Simulation summary

CsCu2Cl3 (space group Cmcm); r²SCAN+rVV10; volume per atom: 24.4 Å³/atom; vs observed: volume = 26.35 Å³/atom (diffraction)
LuYRh2 (space group P4/mmm, no. 123); r2SCAN; crystal density: 10.15 g/cm³; energy relative to competing phases: 5 meV per atom; atomisation energy per atom: 5.77 eV/atom; electronic density of states at the Fermi level N(E_F): 0.36 per eV per atom
AgTmTe2 (space group P-3m1, no. 164); AMSET in r²SCAN with spin-orbit coupling; AMSET-predicted Seebeck coefficient α at n_h = 10¹⁹ cm⁻³ and T = 300 K: 140 μV K⁻¹
Hg3GeF6 (space group R-3); optB86b-vdW; formation energy: -1.80 eV/atom
IrTeSe (space group P3m1, no. 156); optB86b-vdW; formation energy: -0.22 eV/atom
reidite (ZrSiO4) (space group I41/a); HSE06; computed electronic band gap: 5.98 eV; vs observed: ZrSiO4 (phase not stated): band gap = 6.5 eV (approximate)
LiAgI2 (space group I-42d, no. 122); DD-RSH-CAM with spin-orbit coupling; computed electronic band gap: 4.76 eV
Zr2Co (space group I4/mcm); r²SCAN+rVV10; net magnetic moment μ: 0.00 μ_B/atom
K2AuBi (space group Cmcm, no. 63); r²SCAN+rVV10; ε(0): 14.3
TiMoBe4 (space group F-43m, no. 216); PBEsol; volume per atom: 10.4 Å³/atom
Ti3Mo2Zn (space group P-3m1, no. 164); r2SCAN; r2SCAN square-wire resistivity ρ (w = 8 nm, T = 300 K): 58.7 micro-ohm cm
AlAsO4 (space group Cmmm); an optimally tuned hybrid (PBE-based, with a spin-orbit correction); computed E_g^dir − E_g (optimally tuned hybrid): 0.00 eV
ReGaSi (space group P4/nmm); r2SCAN; crystal density: 10.79 g/cm³; atomisation energy per atom: 5.24 eV/atom; electronic density of states at the Fermi level N(E_F): 0.048 per eV per atom
NaTiO(PO4) (space group Cc, no. 9); PBE0; volume per atom: 11.3 Å³/atom
BaCa5I6F6 (space group Pmm2, no. 25); vdW-DF3-opt2; net magnetic moment μ: 0.00 μ_B/atom
Ag3GeTe4 (space group I-42m, no. 121); r2SCAN; volume per atom: 31.1 Å³/atom
PdV2O6 (space group P-1, no. 2); r2SCAN; formation energy: -2.04 eV/atom
RbCo2P2 (space group I4/mmm, no. 139); r2SCAN; minimum over directions of the r2SCAN phonon-limited resistivity ρ at 300 K: 12.51 micro-ohm cm; ratio of the largest to the smallest principal resistivity calculated with r2SCAN: 19.80; phonon-limited resistivity at 77 K from the Ziman formula (r2SCAN): 1.88 micro-ohm cm; phonon-limited (1/ρ)(dρ/dT) at T = 300 K from r2SCAN: 0.40 % per K; electron transport lifetime τ_tr at 300 K (Drude model, r2SCAN): 25.4 fs; unscreened plasma frequency ω_p from the r²SCAN functional: 3.25 eV
antiperovskite Ca3BiN; PBEsol; crystal density: 5.01 g/cm³
CuHgSBr (space group Pmc21); HSE06; computed minimum direct band gap: 1.88 eV
Cs2ZrSeCl4 (space group P4mm, no. 99); r2SCAN (remark: without LO-TO splitting); highest phonon wavenumber at q = 0 (without LO–TO splitting): 282 1/cm
Ga3HfN4 (space group P3m1, no. 156); r2SCAN; crystal density: 7.83 g/cm³; energy relative to competing phases: 239 meV per atom; atomisation energy per atom: 5.00 eV/atom; electronic density of states at the Fermi level N(E_F): 0.22 per eV per atom
Rb2MgSnO4 (space group P2/m, no. 10); HSE06; computed minimum direct band gap: 4.24 eV
PdSe2 (palladium diselenide) (space group Pa-3, no. 205); r2SCAN; formation energy: -0.28 eV/atom
Y4SnGe3O14 (space group R-3m, no. 166); r²SCAN, averaged at 300 K; average effective mass of holes: 1.99 m₀
NaRh3Ga2 (space group P6/mmm, no. 191); r2SCAN; computed electronic band gap: 0.00 eV
Li2BaAs2 (space group I4/mmm); r²SCAN+rVV10; volume per atom: 21.7 Å³/atom
Pb(BF4)F (space group Cm); G0W0 with spin-orbit coupling; computed electronic band gap: 7.34 eV
HgZn2Cl6 (space group C2, no. 5); r²SCAN+rVV10; crystal density: 3.94 g/cm³; energy relative to competing phases: 31 meV per atom; atomisation energy per atom: 2.53 eV/atom
Na2CdO2 (space group Pbcn, no. 60); G₀W₀@r²SCAN; min. E_g^dir (G0W0, r2SCAN start): 2.89 eV; energy of the minimum direct gap above E_g in r²SCAN-based G₀W₀: 0.00 eV
Pb2SnBrF5 (space group Cm, no. 8); r²SCAN+rVV10; crystal density: 7.30 g/cm³; atomisation energy per atom: 4.05 eV/atom
KLaSiS4 (space group P21, no. 4); HSE06; computed minimum direct band gap: 3.82 eV